formula & space group & system & functional & remark & result & observed \\
\hline
half-Heusler MgPdSb & - & - & DFT-PBEsol & not checked against measurements & square of the Drude plasma energy, (ħω_p)² 38.6 eV² & - \\
reaction CoOI$_{2}$(g) + e⁻ → CoI$_{2}$⁻(g) + O(g) & - & - & r²SCAN-D4//ωB97X-D3(BJ) & not checked against measurements; a ground state's spin is unsure; an electronic state is unsure & E$_{th}$ (thermochemical, 0 K) -0.24 eV & - \\
BCl$_{3}$ on amorphous Si$_{2}$N$_{2}$O with 1.7 NH$_{2}$/nm², 3.4 OH/nm² and 3.4 NH/nm² & - & molecular adsorption, coverage 0.85 nm⁻² & r²SCAN+rVV10 & not checked against measurements; one small patch, and a learned potential made the glass; the surface is metastable, as it has a lower form; a bond of the surface opens & adsorbate binding energy E$_{b}$ (more negative = stronger binding) -1.50 eV & - \\
the gas-phase dissociative ionization e⁻ + RhCp(PF3) → RhCp⁺ + PF3 + 2 e⁻ & - & - & B2GP-PLYP-D3(BJ)//ωB97X-D3(BJ) & not checked against measurements; a ground state's spin is unsure & E$_{th}$ (thermochemical, 0 K) 8.72 eV & - \\
NH$_{3}$(a) → NH$_{2}$(a) + H(a) on the Si-terminated (10$\bar{1}$2) face of NbSi$_{2}$ & - & - & harmonic transition-state theory on rev-vdW-DF2 & this method missed its lab check on barriers & log₁₀ of the forward rate constant k$_{f}$ (s⁻¹) at 200 °C 3.6; log₁₀ of the forward rate constant k$_{f}$ (s⁻¹) at 300 °C 5.2; log₁₀ of the forward rate constant k$_{f}$ (s⁻¹) at 400 °C 6.3; common logarithm of the rate constant of the back reaction in s⁻¹ per site, at 300 °C and unit coverages -2.5; log₁₀ of the surface reaction probability per collision from the gas phase at 300 °C -3.6 & - \\
amorphous In-Zn oxide (In:Zn = 2:1) & - & Zn atom (bonded to 4 O at 1.96 to 2.07 Å), defect-free, quenched sample 1 & DFT-r2SCAN & such values missed their lab check; a learned potential made the glass & C_Q(⁶⁷Zn) 19.8 MHz; electric-field-gradient (EFG) asymmetry η 0.88 & - \\
gas-phase reaction CH3C(CH2)NC(CH3)NCCH2 → CH3C(CH2)NCCH3 + CH2CN & - & - & r²SCAN+rVV10//PBE0-D3(BJ) & not checked against measurements & ΔH_298K of reaction 224.9 kJ mol⁻¹ & - \\
AlB2-type NbB2 & P6/mmm & - & DFT-r2SCAN & not checked against measurements & dimensionless electron–phonon coupling λ$_{el}$-ph 0.810; λ$_{tr}$ along the a axis 0.771; transport electron-phonon coupling constant λ$_{tr}$ along c 0.822; logarithmic average phonon frequency ω$_{log}$ 29.9 meV & electron–phonon coupling constant 0.36 (polycrystal, by McMillan's formula, McMillan formula from calorimetric Tc and Debye temperature) \\
antipolar orthorhombic (Pbca) Hf0.5Zr0.5O2 with Y on 6.25% of the cation sites and compensating vacancies on 1.56% of the O sites & - & clamped to the polar phase's (111) plane at -3% biaxial strain, in its own lowest orientation, one quasi-random Hf15Zr15Y2O63 cell & DFT (LDA) & not checked against measurements & shortest pseudocubic lattice parameter 4.933 Å; intermediate pseudocubic lattice parameter 4.991 Å; largest of the three pseudocubic cell lengths 5.145 Å & - \\
bare Rh(111) & - & O atom (bonded to H and C) of intact adsorbed EtCOOH, coverage 1.01 per nm² & RPBE ΔSCF on r²SCAN+rVV10 geometries & its lab check passed, but had no case like this & Fermi-referenced O 1s XPS binding energy calibrated to a single measured peak 533.06 eV & - \\
TiSi2 & Fddd & Re on Ti's site, with a the shortest axis and c the longest & LAK + defect scattering theory & not checked against measurements & Δρ$_{0}$,avg/c in the dilute limit 12.3 μΩ cm per at.% & - \\
isolated slab with 8 metal-atom layers built from bulk P21/c Hf$_{0.5}$Zr$_{0.5}$O$_{2}$ in the ($\bar{1}$01) orientation & - & Hf and Zr on alternate atomic planes, top and bottom surfaces each with 1 × (2 F in place of one O) per 35 Å² cell & PBEsol on r²SCAN+rVV10 geometries & not checked against measurements & γ$_{surf}$ (mean of both faces, relative to the crystal and free HF and H2O at 0 K) 0.3 J m⁻²; excess energy over the bulk monoclinic (P21/c) polymorph and free HF and H$_{2}$O molecules at 0 K 68.6 meV per cation; surface reaction energy for HF on the bare film, per O swapped for 2 F with H$_{2}$O eliminated (negative if downhill) -2.519 eV; size of the vacuum-level shift from one face to the other 0.00 eV & - \\
silicon–gallium neutral-atom pair in isolation & - & energetically lowest electronic state obtained & scalar-relativistic r²SCAN & - & highest occupied one-electron energy level at an internuclear separation of 0.5 Å -3.44 eV; highest occupied one-electron energy level at an internuclear separation of 0.6 Å -6.79 eV; highest occupied one-electron energy level at an internuclear separation of 0.7 Å -7.53 eV; highest occupied one-electron energy level at an internuclear separation of 0.8 Å -7.13 eV; highest occupied one-electron energy level at an internuclear separation of 0.9 Å -6.72 eV; highest occupied one-electron energy level at an internuclear separation of 1 Å -6.71 eV & - \\
OH-covered monoclinic HfO$_{2}$($\bar{1}$11) (2.3 terminal OH nm⁻², 2.3 bridging OH nm⁻²) & - & band of the antisymmetric C-H stretch of CH3 bonded to Si (6 modes per cell) at the reacting site after the step O-H* + SiMe3Cl → O-SiMe3* + HCl, supercell cross-section 1.3 nm² & DFT-PBEsol & not checked against measurements; the product may have lower forms; rough, from few k-points & IR intensity per cell summed over both in-plane directions 25 km/mol & - \\
cubic Y$_{2}$O$_{3}$ & - & point defect C$_{\mathrm{Y}}$, substitutional on Wyckoff letter d (multiplicity 24), surrounded by 6 oxygen atoms averaging 2.28 Å away & DFT-HSE06 & a charge may not be stable; the host's gap may be too narrow; this method missed its lab check & (-1/-2) double acceptor level above the valence band 5.20 eV; (-1/-2) double acceptor level below the conduction band 0.45 eV & - \\
indium zinc oxide (amorphous, 1 In per 1 Zn) & - & O atom (bonded to 2 In and 2 Zn; 3.37 Å from the defect) at interstitial H (charge -1; as H on metal; nearest metals In at 2.0 Å, In at 2.0 Å, Zn at 2.8 Å, In at 2.9 Å and In at 3.8 Å) & HSE06 on r²SCAN geometries & such values missed their lab check; a learned potential made the glass; usually not the lowest form at this charge & C_Q (e²qQ/h) of ¹⁷O -2.93 MHz & - \\
aqueous cleavage of the Sb-O bond of Sb(OH)2-OSb(OH)2 (a cluster model of the native oxide of a III-V compound of Sb) by HF with H3O⁺ & - & associative mechanism, not the lowest pathway located, 3 additional explicit waters, preformed etchant complex at 1 mol/L & r²SCAN-D4/SMD//B3LYP-D4 & this method missed its lab check; rough, as a constrained structure stands in for a saddle & ΔG‡ at 25 °C (maximum rise in G from the reactants or any prior minimum) 23.6 kJ mol⁻¹ & - \\
gas-phase dissociative ionization e⁻ + IrMeF → IrF + CH3⁺ + 2 e⁻ & - & - & B2GP-PLYP-D3(BJ)//ωB97X-D3(BJ) & not checked against measurements; includes a large, rough spin-orbit shift; a ground state's spin is unsure & E$_{th}$ (thermochemical, 0 K) 12.64 eV & - \\
pristine (0001) facet of α-phase Al$_{2}$O$_{3}$ & - & C atom (in C2H5; bonded to 3 H and C) of reacted ZnEt2 (split into C2H5Zn (on O) and C2H5 (on Al)), surface coverage 0.73 nm⁻² & r²SCAN+rVV10 & other products may be lower & minimum bond distance r$_{min}$(C–H) 1.09 Å; longest C-H bond distance 1.10 Å; C–C bond length 1.54 Å; perpendicular height above the outermost heavy atom of the adsorbate-free substrate 3.0 Å & - \\
amorphous InGaZnO_x (In/Ga/Zn molar ratio 1/2/1) & - & Ga atom (neighbours O at 1.88, 1.88, 1.92, 2.07 and 2.21 Å; nearest metal In at 3.17 Å; 2.52 Å from the defect) at interstitial H (charge 0; as H on metal; nearest metals Zn at 1.7 Å, Ga at 2.5 Å, Ga at 2.8 Å, Ga at 2.9 Å and In at 2.9 Å) & HSE06 on r²SCAN geometries & a learned potential made the glass; this method's Ga and In couplings were 30 to 70% too small in two measured radicals; the isotropic part lacks core polarization; this form is never the stable one in HSE06 & a$_{iso}$ for ⁶⁹Ga -25.1 MHz; ⁶⁹Ga hyperfine tensor principal component with the smallest absolute value -24.5 MHz; ⁶⁹Ga hyperfine principal value (intermediate in magnitude) -25.2 MHz; principal ⁶⁹Ga HFCC (largest in magnitude) -25.6 MHz & - \\
MoO$_{2}$F$_{2}$ + SiH$_{2}$Cl$_{2}$ → MoO(SiH$_{2}$ClO)ClF$_{2}$ (addition, gas phase) & - & - & transition-state theory with Eckart tunneling on CCSD(T)//ωB97X-D3(BJ) & not checked against measurements; may be far slower at low pressure; its basis overbinds saddles with such heavy atoms, so the barrier is probably too low & log10 k at 100 °C (high-pressure limit, k in cm³ molecule⁻¹ s⁻¹) -24.3; log10 k at 200 °C (high-pressure limit, k in cm³ molecule⁻¹ s⁻¹) -22.4; log10 k at 300 °C (high-pressure limit, k in cm³ molecule⁻¹ s⁻¹) -21.1; log10 k at 400 °C (high-pressure limit, k in cm³ molecule⁻¹ s⁻¹) -20.2 & - \\
Si dangling bond with three O back bonds near the interface of SiO$_{2}$ on 4H-SiC{0001} polar faces & - & 4.6 Å into the amorphous SiO2 from interface 1, the Si face, (0001), of 4H-SiC against SiO2, total charge 0, reaction: Si-H → bare Si + H on a nearby anion & HISS & one path at one site in one model; the same calculation in HSE06 missed its lab check & forward activation energy 4.01 eV; back-reaction barrier, E$_{b}$,rev 1.49 eV; reaction energy, ΔE 2.52 eV & - \\
the reaction Mo(NH3)Br* → Mo(NH3)* + Br* on Mo/N-terminated β-Mo2N(001) & - & - & rev-vdW-DF2 & - & stretched Mo-Br bond length in the TS geometry (bond breaking) 3.26 Å; magnitude of the TS imaginary frequency with the slab atoms held fixed 38 cm^-1; Bader charge on the adsorbate in the transition state (net) -0.26 e; ZPE(TS) − ZPE(reactant state) -0.01 eV & - \\
gaseous SiF3(OMe) & - & name: trifluoro(methoxy)silane & ωB97M-V without VV10//ωB97X-D3(BJ) & - & permanent electric dipole moment 2.47 D & - \\